Calculated properties

TaSnSe4 (P2/m), sheet, 2 layers
functional: r²SCAN
work function Φ: 5.39 eV

NiSi, (001) slab, around 8 angstroms thick, outermost nickel swapped out for cobalt
functional: PBEsol
density of states within about 0.2 eV of the Fermi energy: 0.439 states/eV per atom

orthorhombic ZrVB₄ (Immm, no. 71)
functional: PBEsol
density of states within about 0.4 eV of the Fermi energy: 0.341 states/eV per atom
intraband plasma frequency ω_p (isotropic average): 5.159 eV
product of resistivity and electron mean free path, averaged over directions: 9.966 10⁻¹⁶ Ω m²
ZrB₂–VB₂ mixing energy (P6/mmm endmembers as reference): 104.2 meV/atom

monoclinic Na₂CuF₄ (P2₁/c, no. 14), (010) surface, film thickness 13.8 Å
functional: PBEsol
calculated band gap: 0.96 eV

Sr2SbVO6 (Fm-3m)
functional: PET-OMat-S (machine-learned potential)
arithmetic mean of the Voigt and Reuss shear moduli: 64.87 GPa
Young's modulus (Voigt–Reuss–Hill average): 170.2 GPa
elastic stiffness coefficient c11: 213.0 GPa
elastic stiffness coefficient c12: 120.3 GPa
elastic stiffness coefficient c44: 81.30 GPa
ω_max(Γ) of the simulation cell: 799.0 cm-1

hexagonal WTiSi₂ (P6̄m2, no. 187), (010) surface, film thickness 8.9 Å
functional: PET-OMAD-S (machine-learned potential)
E_surf: 2.23 J/m²

β-PtI2 (P21/c)
functional: PBE
calculated band gap: 0.95 eV

orthorhombic BSb (Fmm2, no. 42), ultrathin sheet, 3 ML
functional: rev-vdW-DF2
remark: doubtful: the cells may differ in a second way, such as a distortion that only some of them made, so their differences needn't come from the stated change
electron affinity χ: 4.85 eV

cubic CsPbBr3 (Pm-3m)
functional: r²SCAN
mean atomic volume: 42.0 A^3/atom
expt.: volume 40.45 Å³/atom (diffraction)

orthorhombic WIrO₄ (Cmmm, no. 65), (010) surface, film thickness 6.8 Å
functional: WC
density of states within about 0.2 eV of the Fermi energy: 0.891 states/eV per atom

cubic NaIn (Fd3̄m, no. 227), (001) surface, film thickness 5.6 Å
functional: LDA
density of states within about 0.2 eV of the Fermi energy: 0.638 states/eV per atom

cubic TiPdSi (F4̄3m, no. 216), (110) surface, film thickness 10.3 Å
functional: PBE
calculated smallest direct gap: 0.203 eV